Computed values

* Fe4InGaN2 [P-6m2]: RPA@PBEsol (remark: doubtful: it includes the strain energy of another functional's geometry) heat of formation 0.11 eV/atom
* PtPd2Sn [P4/mmm]: HSE06 (remark: doubtful: it includes the strain energy of another functional's geometry) heat of formation -0.65 eV/atom
* Ni4Mn3Fe [I4/mmm]: AM05 (remark: doubtful: it includes the strain energy of another functional's geometry) heat of formation 0.07 eV/atom
* ordered HfSe1.25S0.75 [Pm]: HSE06+D3(BJ) heat of formation -1.65 eV/atom
* Sc4Sb2Se9 [Cm]: MS-PBEl (remark: doubtful: it includes the strain energy of another functional's geometry) heat of formation -1.20 eV/atom
* Mg3In2Ga3 [Immm]: rSCAN (remark: doubtful: it includes the strain energy of another functional's geometry) heat of formation -0.07 eV/atom
* Zr2Ti2Ag [Cmmm]: SOGGA heat of formation 0.00 eV/atom
* Nb3W2Mo4 [P-3m1]: PBEsol heat of formation -0.10 eV/atom
* Ba2ScRuO6 [Fm-3m]: MACE-MPA-0 (machine-learned potential) (remark: not the ground state) heat of formation -2.59 eV/atom
* ScZr3Cu4 [I4/mmm], I4/mmm order with 50% unlike pairs: r2SCAN heat of formation -0.13 eV/atom
* AlAsSSe3 [P1]: MACE-MPA-0+D3(BJ) (machine-learned potential) heat of formation -0.35 eV/atom
* AgAlGeSe4 [I-4]: PBEsol heat of formation -0.44 eV/atom
* Sc2Co3In [P63/mmc]: LDA (remark: doubtful: it includes the strain energy of another functional's geometry) heat of formation -0.24 eV/atom
* Au2HgSnS2Te2 [Fmm2]: PET-MAD-S 1.6 (machine-learned potential) heat of formation -0.10 eV/atom
* Sr3Y2MoO9 [P-3m1]: r2SCAN-L (remark: doubtful: it includes the strain energy of another functional's geometry) heat of formation -3.04 eV/atom
* TlRbSn2O3 [R-3m]: MACE-MPA-0 (machine-learned potential) heat of formation -1.31 eV/atom
* Zn2HgN6F6 [C2/m]: LDA (remark: doubtful: it includes the strain energy of another functional's geometry) heat of formation -1.28 eV/atom
* La4Ni6Pt2SiGe7 [I-42m]: r2SCAN heat of formation -0.79 eV/atom
* Ti4TaCrSi4 [P3m1]: r2SCAN (remark: doubtful) heat of formation 0.08 eV/atom
* PdSe2 [P63/mmc]: RPA@r2SCAN heat of formation 0.01 eV/atom
* C20H28Se4 [P-1]: TM (remark: doubtful: it includes the strain energy of another functional's geometry) heat of formation -0.07 eV/atom
* Sc2LiGa2 [P4/mbm]: optB88-vdW (remark: doubtful: it includes the strain energy of another functional's geometry) heat of formation -0.47 eV/atom
* TiVCSi [P-3m1]: LDA (remark: doubtful: it includes the strain energy of another functional's geometry) heat of formation -0.75 eV/atom
* CaRuO4 [I41/a]: SevenNet-0 (machine-learned potential) (remark: not the ground state) heat of formation -1.66 eV/atom
* MnFeCo2Ni6 [P21/m]: r2SCAN heat of formation -0.09 eV/atom
* NaRuFeP2 [I-4m2]: RPA@r2SCAN heat of formation -0.46 eV/atom
* GdMgAsO [P4/nmm]: PBEsol heat of formation -2.00 eV/atom
* NiSe2 [Pbca]: rVV10 heat of formation -0.21 eV/atom [experiment: NiSe2 (Pa-3): formation enthalpy = -109 kJ/mol (give or take 0.044, at 298 K)]
* Ge3S2Te4 [P3m1]: r2SCAN+rVV10 (remark: doubtful: it includes the strain energy of another functional's geometry) heat of formation 0.02 eV/atom
* Ga5Al3P6As2 [Cm]: PET-OMat-S (machine-learned potential) heat of formation -0.46 eV/atom
* Ta3NbN5 [Cm]: vdW-DF-cx (remark: doubtful: it includes the strain energy of another functional's geometry) heat of formation -1.55 eV/atom
* TaWMoS6 [Cm]: r2SCAN+D3(BJ) heat of formation -1.10 eV/atom